First-principles data

crystal	symmetry	system	method	remark	result	measured
orthorhombic InScN2	#33	(0 1 0) facet, 3.5 Å thick film	PET-MAD-S 1.6+D3(BJ) (machine-learned potential)	-	E_surf 1.63 J/m2	-
Ag3Sb	Pmm2	-	PET-OMAD-S (machine-learned potential)	-	V/N 18.9 Å3/atom	volume = 18.93 Å³/atom (diffraction)
galena (PbS)	Fm-3m	(001) surface, 15.1 Å film	CHGNet 0.3.0 (machine-learned potential)	-	E_surf 0.10 J/m2	-
PtTe2	-	P substituting for Te in a sheet, 12.5% P	r²SCAN	doubtful	electron affinity (EA) 4.70 eV	-
cubic LiAg3	#221	-	GGA-PBEsol	-	density 8.619 g/cm^3; average nearest-neighbor distance ⟨dNN⟩ 2.824 angstrom; lattice constant a 3.993 angstrom; average distance from Li to its 12 nearest neighbors 2.824 angstrom; average distance from Ag to its 12 nearest neighbors 2.824 angstrom	-
Mg3ZnF8	Immm	-	r²SCAN	-	V/N 11.0 Å3/atom	-
RbHg4As3	P4/mmm	Se substituting for As (1-fold site), 8.33% Se	GGA-PBE	-	DOS within ~0.4 eV of EF 0.335 states/eV per atom	-
BaSc2B2O7	R32	-	GGA-PBE	-	density 2.762 g/cm^3; average nearest-neighbor distance ⟨dNN⟩ 1.630 angstrom; lattice constant a 5.295 angstrom; cell parameter along the c axis 26.81 angstrom; average distance from Sc to its 4 nearest neighbors 1.987 angstrom	-
trigonal CuAlNCl	#156	(11-20) facet, 8.1 Å thick film	GGA-PBE	-	E_surf 0.76 J/m2	-
MnP2SnSe6	-	2D sheet	HSE	-	calculated band gap 1.64 eV	-
Mo3WTe8	-	sheet	GGA-PBEsol	-	ΔHf -0.21 eV per atom	-
monoclinic niobium diarsenide	#12	(1 0 0) facet, 16.3 Å thick film	GGA-PBE	doubtful: it includes the strain energy of another functional's geometry	E_surf 1.43 J/m2	-
1T-HfS2	P-3m1	sheet, 1 layer	rev-vdW-DF2	-	ΔHf -1.69 eV per atom	-
monoclinic Al4SiO8	#12	(0 0 1) facet, 7.4 Å thick film	MACE-MPA-0 (machine-learned potential)	-	E_surf 1.37 J/m2	-
cubic MnFeIn4O8	#216	-	DFT-LDA	not the ground state	calculated band gap 0.00 eV	-
GaPO4	I-4	(100) surface, 9.9 Å film	r²SCAN	-	ionization energy 8.89 eV	-